Calculated properties

## V24CuB35 [Amm2], no spin
r²SCAN results
density: 5.51 g/cm³
cohesive energy: 6.34 eV/atom
states at Fermi level: 0.413 per eV per atom

## LiCuAl2S4 [Pmn21], Ni on Cu's site
the study of a defect (r2SCAN, along one configuration coordinate) results
room-temperature width of the acceptor's emission band: 0.32 eV
defect's Huang-Rhys factor: 6.5

## monoclinic NaGdI4 [P2/c, no. 13]
r²SCAN results
formation energy: -1.55 eV/atom

## PtGe3O8 [C2/m]
PBEsol results
formation energy: -1.45 eV/atom

## AgZn2InTe4 [I-42m]
r2SCAN+rVV10 results
density: 5.83 g/cm³
energy above competing phases: 10 meV/atom
cohesive energy: 2.80 eV/atom

## rhombohedral RbHf4Zr2N7 [R-3m, no. 166]
r²SCAN results
bulk modulus: 194 GPa

## RbDyO2 [P63/mmc]
HSE06 results
remark: 4f moments left out
magnetic moment: 0.00 μB/atom

## tetragonal LiCu2PSe4 [I-4, no. 82]
HSE06+D3 results
volume: 20.0 Å³/atom

## YTiGe [I4/mmm]
r²SCAN results
magnetic moment: 0.61 μB/atom

## rhombohedral KSc3O4 [R-3m, no. 166]
PBEsol results
volume: 12.0 Å³/atom

## orthorhombic Ca27Mn4SnO32 [Cmmm, no. 65], neutral vacancy on the manganese sublattice (VMn), Mn-rich growth conditions
r2SCAN+U results
formation energy: 0.29 eV

## VOF3 [Cmc21]
r2SCAN+rVV10 results
volume: 12.0 Å³/atom
experiment: VOF3 (P21/c): volume = 13.02 Å³/atom (183 K, diffraction)

## Tl2AlF5 [P4/mmm]
r²SCAN results
formation energy: -2.92 eV/atom

## monoclinic Cu2GeS3 [Cc]
HSEsol results
calculated least direct gap: 1.38 eV
density: 4.56 g/cm³
energy above competing phases: -29 meV/atom
experiment: band gap = 1.59 eV (exciton photoluminescence), density = 4.36 g/cm³

## orthorhombic Lu6PtGe2Si8 [Pmm2, no. 25]
r²SCAN results
bulk modulus: 102 GPa

## manganese nickel nitride antiperovskite
r²SCAN results
density: 6.75 g/cm³
energy above competing phases: 53 meV/atom
cohesive energy: 4.19 eV/atom
states at Fermi level: 0.56 per eV per atom

## K2VO(P2O7) [P212121]
r2SCAN+U results
bulk modulus: 36 GPa

## trigonal RhPt2SnBi2 [P-3m1, no. 164]
r2SCAN+rVV10 results
magnetic moment: 0.00 μB/atom

## orthorhombic W5Re2C7 [Amm2, no. 38]
PBEsol results
formation energy: -0.17 eV/atom

## monoclinic Y2WC2 [C2/c, no. 15]
r²SCAN results
calculated band gap: 0.00 eV

## tetragonal LiMg2CoAs2 [P-4m2, no. 115]
r2SCAN+rVV10 results
density: 3.96 g/cm³
cohesive energy: 3.19 eV/atom
states at Fermi level: 0.054 per eV per atom

## tetragonal CsBaCaH3S [I4mm, no. 107], (110) face
r²SCAN results
ionization potential: 4.60 eV

## tetragonal Zn5Te4Se [I-4, no. 82], antimony replacing tellurium (SbTe)
the study of a defect (r2SCAN, along one configuration coordinate) results
room-temperature width of the acceptor's emission band: 0.19 eV

## rhombohedral Y4ThN5 [R-3m, no. 166]
r²SCAN results
formation energy: -1.90 eV/atom